Simulation summary

TaNbN [P3m1] by PBEsol (remark: without LO-TO splitting) => highest optical phonon frequency at Γ 559 cm⁻¹
anatase TiO₂, 5 GPa by PET-OMAD-S (machine-learned potential) (remark: without LO-TO splitting) => highest optical phonon frequency at Γ 632 cm⁻¹ [experiment: TiO2 (anatase, I41/amd) at ambient pressure: highest zone-centre phonon = 639 cm⁻¹ (powder, Raman)]
half-Heusler LuAuSn by PBEsol (remark: without LO-TO splitting) => highest optical phonon frequency at Γ 143 cm⁻¹
ordered Al₀.₂₅Ga₀.₇₅P [I4̄2m] by PBEsol (remark: without LO-TO splitting) => highest optical phonon frequency at Γ 439 cm⁻¹